C12H12Cl4N2Pt (P-1): theory against experiment

### Volume
| source | value | notes |
|---|---|---|
| r2SCAN+rVV10 | 11.3 Å³/atom | calculated |
| PET-OMat-S+D3(BJ) (machine-learned potential) | 11.41 Å³/atom | calculated |
| rVV10 | 11.56 Å³/atom | calculated |
| r2SCAN+D3(BJ) | 11.45 Å³/atom | calculated |
| expt. | 11.68 Å³/atom | 173 K, diffraction |